First-principles data

1. trigonal PbCoRuO6 in P312, pressure: 4 GPa: HSE (remark: doubtful) calculated band gap 1.14 eV
2. tetragonal AuPdSrSi2 in I-4m2, uniaxial [110] strain of -2.4%: r²SCAN calculated band gap 0.00 eV
3. rhombohedral ZnHg2Cd2S5 in R3m, (0001) biaxial strain, ε = +1.5%: HSE calculated band gap 1.15 eV
4. orthorhombic Co5IrTa2 in Amm2: HSE calculated band gap 0.00 eV
5. monoclinic SnZrSe2Te2 in P2/m: HSE calculated band gap 0.00 eV
6. rhombohedral SnKAs in R3m: HSE calculated band gap 1.06 eV; vs measured: SnKAs (P63mc): band gap = 0.65 eV (powder, diffuse reflectance)
7. orthorhombic LiSH in Ama2: PBEsol+D3(BJ) (remark: doubtful: it relaxed to a cell whose proportions differ from the given one's by over 8%) calculated band gap 3.23 eV
8. Ta2Se3 in P21/m: HSE12s+SOC calculated band gap 0.00 eV
9. tetragonal SnRh2Y in I4/mmm, [110], [001] shear strain component = +3%: GGA-PBEsol calculated band gap 0.00 eV
10. orthorhombic Mo4C3Si in Pmm2: rev-vdW-DF2 calculated band gap 0.00 eV
11. monoclinic Au2Te2S in C2/m: HISS+SOC (remark: doubtful) calculated band gap 0.24 eV
12. tetragonal CdSr2O2ClBr in I4mm, lattice parameters set to Sr2ZnO2ClBr values: MS1 calculated band gap 0.96 eV
13. monoclinic Ga2In2AsP2Sb in P2, (100) biaxial strain, ε = -2%: optB88-vdW calculated band gap 0.00 eV
14. tetragonal B3N2P in I-4m2, pressure: 5 GPa: DD-RSH-CAM calculated band gap 2.32 eV
15. tetragonal Zn2Sr in P4/nmm, lattice parameters set to SrAl2 values: HSE calculated band gap 0.00 eV
16. Nb3Au in P4/mmm: optB88-vdW calculated band gap 0.00 eV; vs measured: Nb3Au (phase not stated): band gap = 0 eV (a metal, no gap)
17. tetragonal InAu5P in P4/mmm: vdW-DF2 calculated band gap 0.00 eV
18. HP3-SiS2: TASK calculated band gap 4.29 eV
19. In2Ga3Ge in Pm: HSE calculated band gap 0.00 eV
20. tetragonal Mo5W2Ta in I4/mmm: DFT-LDA calculated band gap 0.00 eV
21. MgLuY in I4mm: HSE calculated band gap 0.00 eV
22. tetragonal ZnBeSe2 in I-42d: TASK calculated band gap 4.05 eV
23. tetragonal Zn2BeMgO4 in I-42m: PBE0 calculated band gap 4.68 eV
24. GeSi5 in P3m1, -1.5% biaxial strain in the (0001) plane: GGA-PBEsol calculated band gap 0.29 eV